Q: What does MACE-MPA-0 (machine-learned potential) give for Al4Cu (Ccce) (under 7.5 GPa pressure) (remark: doubtful: it relaxed to a cell whose proportions differ from the given one's by over 8%)?
A: The cell volume per atom is 16 Å^3/atom.

As measured, unstrained ZrCl4 (P2/c) has a volume of 27.82 Å³/atom (diffraction).
Q: What does PET-OMat-S+D3(BJ) (machine-learned potential) give for ZrCl4 (P2/c) (under biaxial strain of -0.75% in the (010) plane)?
A: The cell volume per atom is 27 Å^3/atom.

As measured, AlPO4 (P3121) has a volume of 12.89 Å³/atom (diffraction).
Task: estimate the PBEsol result for AlPO4 (I-4).
Answer: cell volume per atom 16 Å^3/atom

As measured, Mo (Im-3m) has a volume of 15.57 Å³/atom (diffraction).
Task: estimate the EAM (force field) result for Mo.
Answer: cell volume per atom 16 Å^3/atom

As measured, RuAl (Pm-3m) has a volume of 13.39 Å³/atom (diffraction).
Q: What does MACE-MPA-0 (machine-learned potential) give for RuAl (P213)?
A: The cell volume per atom is 14 Å^3/atom.

Q: What does MACE-MPA-0 (machine-learned potential) give for Cu5W2Ti3 (P3m1) (under 10 GPa pressure)?
A: The cell volume per atom is 14 Å^3/atom.

Task: estimate the PBEsol result for ordered Al0.75In0.25P (P-43m).
Answer: cell volume per atom 22 Å^3/atom

Task: estimate the PBE result for ordered Ti0.5Zr0.5C (P4/mmm).
Answer: cell volume per atom 12 Å^3/atom

Task: estimate the PBE result for Ti5NiAs2 (I4/mcm).
Answer: cell volume per atom 15 Å^3/atom

Task: estimate the PBE+U result for triclinic NiBiO3.
Answer: cell volume per atom 12 Å^3/atom

Q: What does PBEsol give for Ta5Zr2HfSi4 (Cmm2)?
A: The cell volume per atom is 17 Å^3/atom.

In the lab, GaAs (F-43m) shows a volume of 22.59 Å³/atom (diffraction).
Task: estimate the PET-OMat-S+D3(BJ) (machine-learned potential) result for wurtzite GaAs (P63mc).
Answer: cell volume per atom 23 Å^3/atom

Q: What does PET-OMat-S (machine-learned potential) give for ordered Al0.25Ga0.75N (P3m1)?
A: The cell volume per atom is 11 Å^3/atom.

Task: estimate the PET-OMat-S+D3(BJ) (machine-learned potential) result for SnGeSiN4 (Pm) ([100] axis strained uniaxially by +0.5%).
Answer: cell volume per atom 13 Å^3/atom

Q: What does PET-OMAD-S (machine-learned potential) give for TiZr3Hf2N6 (P3m1) (under biaxial strain of -1.2% in the (0001) plane)?
A: The cell volume per atom is 11 Å^3/atom.

Measurements on unstrained SnO2 (P42/mnm) find a volume of 11.92 Å³/atom (diffraction).
Q: What does PW91 give for rutile SnO2 (P42/mnm) (+1.5% uniaxial strain along [100])?
A: The cell volume per atom is 13 Å^3/atom.

In the lab, FeF3 (R-3c) shows a volume of 12.98 Å³/atom (diffraction).
Task: estimate the PET-OMat-S (machine-learned potential) result for FeF3 (Pm-3m).
Answer: cell volume per atom 15 Å^3/atom

Task: estimate the SevenNet-l3i5 (machine-learned potential) result for Al4GaInP6 (C222) ([010] axis strained uniaxially by +0.75%).
Answer: cell volume per atom 22 Å^3/atom

Q: What does PBE give for Cd3BaS4 (Pm-3m)?
A: The cell volume per atom is 25 Å^3/atom.

Task: estimate the rSCAN result for Pb3F5Cl (Cmc2_1) (under 4.5 GPa pressure).
Answer: cell volume per atom 17 Å^3/atom

Q: What does PET-OMat-S (machine-learned potential) give for Co4RuSi10 (C2/m) (under 2 GPa pressure)?
A: The cell volume per atom is 13 Å^3/atom.

Q: What does SevenNet-0+D3(BJ) (machine-learned potential) give for Ta2CuLiO6 (R3)?
A: The cell volume per atom is 11 Å^3/atom.

Task: estimate the LDA result for NbTi3Si8 (C222).
Answer: cell volume per atom 14 Å^3/atom

Task: estimate the PET-OMat-S (machine-learned potential) result for ordered NiGe0.5Si0.5 (Pmc2_1) ([100] axis strained uniaxially by -1.2%).
Answer: cell volume per atom 13 Å^3/atom